[r2SCAN+rVV10] Ba4P2S in Cc, no. 9: heat of formation = -1.63 eV atom⁻¹
[r2SCAN] CaCuAu in Pnma: net magnetic moment μ = 0.00 μB per atom
[r2SCAN+rVV10] LiGeO2F in Pnma, no. 62: heat of formation = -2.37 eV atom⁻¹
[r2SCAN+U+rVV10] MgNi4O8 in R-3m: mh* along the lightest direction = 1.79 m0, hole effective mass in the heaviest direction = 8.00 m0, magnitude of the exchange splitting of the valence band edge = 0.00 eV, energy separation to the next band at the valence band maximum = 0.43 eV
[r2SCAN+rVV10] LiMgPdSn-type TiFeCoAl: net magnetic moment μ = 0.00 μB per atom
[r2SCAN] inverse spinel magnesium ferrite in Imma, no. 74: bulk elastic modulus = 183 GPa [observed: MgFe2O4 (spinel, Fd-3m): bulk modulus = 170.5 GPa (300 K, powder XRD equation of state)]
[r2SCAN+rVV10] Zr2S in Pnnm, no. 58: modulus of rigidity (G) = 72 GPa, E = 185 GPa
[r2SCAN] LaTiNbO6 in P212121: atomic volume = 12.6 A^3/atom
[r2SCAN] La7YO12 (01-11) in P3m1, no. 156: specific surface energy = 0.91 J m⁻²
[r2SCAN] CsGd2Ru8Si4As4 in P4/mmm, no. 123: ρ_calc = 6.58 g/cm³, energy above the convex hull of competing phases = 99 meV per atom, E_coh = 5.37 eV atom⁻¹, total density of states (TDOS) at EF = 0.29 per eV per atom
[HSE06] K6Si2H5S4F in P1, no. 1: calculated VBM–CBM gap = 4.54 eV
[r2SCAN] BaBeO2 (0 1 0) in Fmmm, no. 69: ionization energy = 4.80 eV
[r2SCAN] AlRhF6 in R32, no. 155: atomic volume = 11.1 A^3/atom
[r2SCAN] Sc2O2S (scandium oxysulfide) in P63/mmc, no. 194: heat of formation = -3.34 eV atom⁻¹ [observed: formation enthalpy = -1828 kJ/mol (hexagonal, 298 K)]
[r2SCAN] RbW2O6 in Fd-3m, (210) surface: specific surface energy = 0.60 J m⁻²
[G0W0 from r2SCAN] In2TeS2 in I41md, no. 109, start: r²SCAN: lowest direct r2SCAN+G0W0 bandgap = 3.12 eV, r2SCAN-based G0W0 direct–fundamental gap difference = 0.03 eV